| Compound | Symmetry | Case | Functional | Result | expt. |
|---|---|---|---|---|---|
| Sc3PtCuAgSn2Sb | P3m1 | - | DFT-r2SCAN | mean atomic volume 21.3 A^3/atom | - |
| VReSi4 | P6422 | - | DFT-r2SCAN | shear modulus μ 166 GPa; modulus of elasticity 400 GPa | - |
| Mn4GaSe8 | #216 | - | r2SCAN+rVV10 | ⟨γ⟩_Wulff 0.37 J/m2; equilibrium morphology flatness 1; Wulff shape elongation 1; ΔEf (5 nm particle) -0.653 eV per atom | - |
| perovskite CaSnO3 | - | - | DFT-r2SCAN | mean atomic volume 12.4 A^3/atom | volume = 12.42 Å³/atom (diffraction) |
| LiCaCu2Al2 | Cmmm | - | DFT-PBEsol | bulk modulus 59 GPa | - |
| CuGeSi3As3 | #31 | - | DFT-HSE06 | calculated direct band gap 0.97 eV; bandgap calculated with spin–orbit coupling (SOC) 0.57 eV | - |
| La4CrHfRu2O12 | #14 | (010) face | DFT-r2SCAN | surface formation energy 1.35 J/m2 | - |
| h-YInO3 | - | - | DFT-r2SCAN | shear modulus μ 64 GPa; modulus of elasticity 170 GPa | - |
| NiAs-type MgTe | P63/mmc | (20-23) surface | r2SCAN+rVV10 | surface formation energy 0.56 J/m2 | - |
| SrYAl3O7 | #35 | - | DFT-HSE06 | calculated energy band gap 5.98 eV | - |
| edgarbaileyite (Hg6Si2O7) | - | - | DFT-r2SCAN | net magnetization 0.00 μ_B/atom | - |
| TlBiO3 | Pna21 | - | DFT-HSE06 | calculated direct band gap 2.58 eV; bandgap calculated with spin–orbit coupling (SOC) 2.46 eV | - |